Computed values

CdP₂ (space group P6₃/mmc) | hybrid DFT (HSE06) | calculated band gap E_g: 0.00 eV; vs measured: CdP2 (phase not stated): band gap 1.93 eV (approximate)
Pt₂Ru₄NbTa (space group I4/mmm) | hybrid DFT (HSE06) (remark: without LO-TO splitting) | top zone-centre optical mode: 255 1/cm
Rb₄Br₂IClF₄ (space group Amm2) | DFT (PBEsol) | minimum optical phonon frequency ω_min at the Γ point (imaginary modes negative): 40.82 1/cm | ⟨ε_∞⟩: 2.837 | static refractive index n(0) averaged over directions: 1.685
wurtzite ZnTe (space group P6₃mc) | DFT (r2SCAN) | ΔE relative to the ZB phase: 6.41 meV per atom
AgSc₃Mg₂ (space group P4/mmm) | optB88-vdW | cell volume per atom: 21.7 Å³ per atom
Mo₂V (space group I4/mmm) | DFT (PBEsol) | density of states N(E) averaged over approximately E_F ± 0.2 eV: 0.523 states/eV per atom | average Fermi velocity: 6.930 10⁵ m/s | isotropic shear modulus μ (Hill approximation): 105.9 GPa | modulus of elasticity (Hill average): 279.0 GPa | elastic modulus C11: 456.3 GPa | elastic modulus C12: 150.8 GPa
AuPtCa₂P₂ (space group P6̄m2) | hybrid DFT (HSE06) | E_f: -1.08 eV atom⁻¹
RuMn₃Y₂Si₄ (space group C222) | DFT (r2SCAN) | mean interatomic distance between ruthenium and its 4 nearest neighbouring atoms: 2.407 Å
MoTiGe₄ (space group F222) | DFT (LDA) | E_f: -0.35 eV atom⁻¹
PtCo₂FeN (space group P4/mmm) | DFT (PBEsol) | elastic modulus C13: 156.8 GPa | elastic modulus C33: 430.2 GPa | elastic modulus C44: 105.4 GPa | maximum spin magnetic moment on a single atom: 2.471 Bohr magnetons | ν_H: 0.296 | longitudinal wave velocity of the polycrystalline aggregate: 5.953 km/s
Pt₅ScS (space group P4/mmm) | vdW-DF3-opt2 | cell volume per atom: 15.9 Å³ per atom
Cd₃MgS₃Se (space group P3m1), at 1 GPa | hybrid DFT (HSE06) | cell volume per atom: 25.2 Å³ per atom
SeO₃ (space group Pnna) | DFT (r2SCAN) | static relative permittivity: 14.4
MgSiO3 post-perovskite (space group Cmcm), +1.12% shear strain between [010] and [100] | rigid-ion Morse (force field) (remark: without LO-TO splitting) | top zone-centre optical mode: 935 1/cm; vs measured: unstrained MgSiO3 (R-3): highest zone-centre phonon 802 cm⁻¹ (powder, 293 K, Raman spectroscopy)
α-FeBiO₃, +1% biaxial strain in the (10-10) plane | r2SCAN+rVV10 | cell volume per atom: 12.4 Å³ per atom; vs measured: unstrained FeBiO3 (R3c): volume 12.48 Å³/atom (diffraction)
rhombohedral V₂O₃, -2% biaxial strain in the (11-20) plane | hybrid DFT (HSE06) (remark: doubtful: it relaxed to a cell whose proportions differ from the given one's by over 8%) | cell volume per atom: 9.9 Å³ per atom; vs measured: unstrained V2O3 (R-3c): volume 9.91 Å³/atom (diffraction)
K₃OI (space group P4/mmm) | WC | cell volume per atom: 29.4 Å³ per atom; vs measured: K3OI (Pm-3m): volume 29.49 Å³/atom (diffraction)
BeCd₃N₂O (space group P4/mmm) | DFT (r2SCAN) | E_f: -0.31 eV atom⁻¹
SnHgPbS₃ (space group P3m1) | DFT (PBEsol) | cell volume per atom: 23.1 Å³ per atom
ScCo2Sn (space group Fm-3m) | HISS (remark: doubtful) | cell volume per atom: 16.4 Å³ per atom; vs measured: volume 14.81 Å³/atom (diffraction)
V2MoCr (space group F-43m), -1.5% biaxial strain in the (001) plane | HSE12s | cell volume per atom: 12.8 Å³ per atom
PbZnBr2I2 (space group C2/m) | r2SCAN+rVV10 | calculated smallest direct gap: 2.864 eV
PdRb₂F₂I₂ (space group Pmm2) | DFT (r2SCAN) | E_f: -1.77 eV atom⁻¹
AlPt₂La (space group R3̄m) | hybrid DFT (HSE06) | density of states N(E) averaged over approximately E_F ± 0.2 eV: 0.469 states/eV per atom | average Fermi velocity: 6.123 10⁵ m/s
AgCaSbO₄ (space group I4̄), on the lattice of CaAgAsO4 | AM05 (remark: doubtful) | ⟨ε_∞⟩: 3.665 | static refractive index n(0) averaged over directions: 1.914
ScLuAs₂O₈ (space group I4̄m2), +1.5% shear strain between [001] and [100] | DFT (LDA) | calculated smallest direct gap: 3.737 eV
In₃BN₂SbP (space group Cm) | DFT (r2SCAN) | E_f: 0.04 eV atom⁻¹
NiPtCoSi₃ (space group R3m) | r2SCAN+rVV10 | cell volume per atom: 13.4 Å³ per atom
RbI2 (space group I4/mmm) | DFT (PBEsol) | minimum optical phonon frequency ω_min at the Γ point (imaginary modes negative): 13.55 1/cm
Cd₂Cs₂SSe₂ (space group C2/m) | DFT (PBEsol) (remark: without LO-TO splitting) | top zone-centre optical mode: 334 1/cm
Pb3CdSSe3 (space group Imm2) | rVV10 (remark: without LO-TO splitting) | top zone-centre optical mode: 202 1/cm
CuPt₂Y (space group I4/mmm) | DFT (r2SCAN) | cell volume per atom: 16.9 Å³ per atom